DFT-PBEsol predicts that ordered In₀.₄Al₀.₆As₀.₂P₀.₈ in R3m, no. 160 ((0001) plane strained biaxially by -1.6%) has a cell volume per atom of 22 Å3/atom. DFT-PBEsol gives CrHfN₂W₂ in P4mm, no. 99 a cell volume per atom of 12 Å3/atom. DFT-PBEsol gives Br₄InNa₂Tl in P1̄, no. 2 a cell volume per atom of 31 Å3/atom. In the lab, unstrained CoGa5U (P4/mmm) shows a volume of 17.24 Å³/atom (diffraction). DFT (r2SCAN) gives CoGa₅U in P4/mmm, no. 123 (under uniaxial strain of +2% in the [001] direction) a cell volume per atom of 17 Å3/atom. DFT-PBEsol predicts that Cd₃GaZr₂ in Fmmm, no. 69 has a cell volume per atom of 20 Å3/atom. rVV10 gives Br₁₂OsS₂ in C2/m, no. 12 (pressurized to 1.5 GPa) a cell volume per atom of 29 Å3/atom. DFT (r2SCAN) predicts that AsCaNSr in Cmcm, no. 63 has a cell volume per atom of 22 Å3/atom. PET-MAD-S 1.6 (machine-learned potential) predicts that VMo2NbO8 in P2/m (+1% biaxial strain in the (100) plane) has a cell volume per atom of 11 Å3/atom. hybrid DFT (HSE06) gives CdPbSTe in R3m, no. 160 a cell volume per atom of 27 Å3/atom. PET-OMat-S (machine-learned potential) predicts that Bi2SbS4 in Imma has a cell volume per atom of 27 Å3/atom. SOGGA11 predicts that Ag7Ni2 in I4/mmm (started as Immm) has a cell volume per atom of 17 Å3/atom. rVV10 gives As₂C₂F₁₂N₂Te₄ in P2₁/c, no. 14 a cell volume per atom of 18 Å3/atom. SevenNet-l3i5 (machine-learned potential) predicts that GaGe₃Rh₄ in R3, no. 146 has a cell volume per atom of 15 Å3/atom. PET-OMat-S (machine-learned potential) predicts that Al₂Co₆Mg₃Si in Immm, no. 71 (pressurized to 3 GPa) has a cell volume per atom of 12 Å3/atom. PET-OMat-S (machine-learned potential) gives LiUFe4Sb4 in Cmmm a cell volume per atom of 20 Å3/atom. rigid-ion Morse (force field) gives Ni2GeO4 in Fd-3m (-1.5% uniaxial strain along [110]) a cell volume per atom of 10 Å3/atom. hybrid DFT (HSE06) gives Cu3Au-type Cu₃Pt (under uniaxial strain of -1.5% in the [110] direction) a cell volume per atom of 13 Å3/atom. DFT-PBEsol predicts that CNTiZr in R3m, no. 160 (under uniaxial strain of -1.6% in the [11̄00] direction) has a cell volume per atom of 11 Å3/atom. When BaCrF6 (R-3m) is measured, the volume is 13.83 Å³/atom (diffraction). DFT (r2SCAN) predicts that BaCrF₆ in R3̄m, no. 166 (collinear AFM, moments changing sign from one (101̄1) plane to the next) has a cell volume per atom of 14 Å3/atom. PET-MAD-S 1.6+D3(BJ) (machine-learned potential) gives Cd₂S₃Se₃Zn₄ in P3m1, no. 156 a cell volume per atom of 23 Å3/atom. Experiment gives unstrained Li3O4Ta (C2/c) a volume of 9.43 Å³/atom (293 K, diffraction). hybrid DFT (HSE06) predicts that β-Li₃O₄Ta in C2/c, no. 15 (under uniaxial strain of -1% in the [100] direction) has a cell volume per atom of 9 Å3/atom. r2SCAN+D3(BJ) predicts that VMoSe3Te in Cm has a cell volume per atom of 21 Å3/atom. DFT (r2SCAN) predicts that O₄SiSr₂ in I4/mmm, no. 139 has a cell volume per atom of 12 Å3/atom. hybrid DFT (HSE06) predicts that ordered Zr₀.₅Ti₀.₅PdSi in R3m, no. 160 ((112̄0) plane strained biaxially by +0.8%) has a cell volume per atom of 18 Å3/atom. DFT (LDA) predicts that Se₂SnTe₂Zr in P2/m, no. 10 has a cell volume per atom of 28 Å3/atom. DFT (r2SCAN) predicts that Sn8S4SeTe3 in C2/m (-2% uniaxial strain along [001]) has a cell volume per atom of 27 Å3/atom. DFT-PBEsol gives Y2Si2S7 in C2/m a cell volume per atom of 24 Å3/atom. DFT-PBEsol gives Tl4Se5Te in I4/m (at 2 GPa) a cell volume per atom of 26 Å3/atom. DFT (r2SCAN) gives ordered Mg₀.₅Hg₀.₅PbAs₂ in I4̄, no. 82 a cell volume per atom of 30 Å3/atom. MS1 gives AsBiLa₂ in P4/mmm, no. 123 a cell volume per atom of 33 Å3/atom. MACE-MPA-0 (machine-learned potential) gives As₂Ba₂Cd₂O in I4/mmm, no. 139 a cell volume per atom of 26 Å3/atom. vdW-DF3-opt2 gives HfTi4C5 in R-3m a cell volume per atom of 11 Å3/atom.